Computed values

According to HSE03, ε-tetramanganese nitride (pressure: 12 GPa) has an average volume per atom of 12 Å³/atom. Measurements on Mn4N (Pm-3m) at ambient pressure find a volume of 11.57 Å³/atom (diffraction). At the PBEsol level, RbKPdBrCl3 (#6) shows an average volume per atom of 31 Å³/atom. At the LDA level, KCo2P2 (#139) shows an average volume per atom of 16 Å³/atom. According to PET-MAD-S 1.6 (machine-learned potential), KLaF4 (potassium lanthanum fluoride) (#123) has an average volume per atom of 17 Å³/atom. At the optB86b-vdW level, NbNi5 (#216) (pressure: 6 GPa) shows an average volume per atom of 11 Å³/atom. According to r2SCAN+SOC, TiIr7 (#225) (-1% (001) biaxial strain) has an average volume per atom of 14 Å³/atom. According to HSE06+D3(BJ), SrH2SeS (P3m1) has an average volume per atom of 22 Å³/atom. According to r2SCAN+D3(BJ), CdI2-type silicon disulfide has an average volume per atom of 18 Å³/atom. Experimentally, SiS2 (I-42d) has a volume of 21.34 Å³/atom (diffraction). At the PBEsol level, Lu2Al2GaN5 (#166) (ε_[1-100] = -1.2%, uniaxial) shows an average volume per atom of 10 Å³/atom. At the r2SCAN level, GaPTe2 (#166) shows an average volume per atom of 24 Å³/atom. At the r2SCAN+D3(BJ) level, CrB-type tantalum monoboride shows an average volume per atom of 11 Å³/atom. In the lab, it shows a volume of 11.21 Å³/atom (diffraction). According to SOGGA, Li6PO5F (#216) has an average volume per atom of 10 Å³/atom. At the HSE06 level, Nb2C (diniobium carbide) (#164) (+2.4% (10-10) biaxial strain) shows an average volume per atom of 14 Å³/atom. According to r2SCAN, ZnAl2SnAs4 (#121) has an average volume per atom of 24 Å³/atom. According to optB88-vdW, Cs2SeI4 (#139) (+1.2% (001) biaxial strain) has an average volume per atom of 52 Å³/atom. At the r2SCAN level, ordered Sr2Mg0.5Cd0.5PAs (#6) shows an average volume per atom of 28 Å³/atom. According to PBEsol, ordered Sr0.25Ca0.75ClBr (#8) has an average volume per atom of 28 Å³/atom. At the SevenNet-0 (machine-learned potential) level, Hf2V2C3 (I4/mmm) shows an average volume per atom of 12 Å³/atom. At the MS-PBEl level, ZrWGe2Si2 (#99) shows an average volume per atom of 16 Å³/atom. According to AM05, Cs3PS4 (I-43m) has an average volume per atom of 37 Å³/atom. According to r2SCAN, LaZrTaO6 (#163) has an average volume per atom of 14 Å³/atom. At the Tersoff (force field) level, GeSi5 (#119) (ε_[001] = -1.6%, uniaxial) shows an average volume per atom of 20 Å³/atom. At the r2SCAN level, Na2RbPS4 (I-42m) shows an average volume per atom of 26 Å³/atom. At the LDA level, MgHfAg2 (#225) shows an average volume per atom of 18 Å³/atom.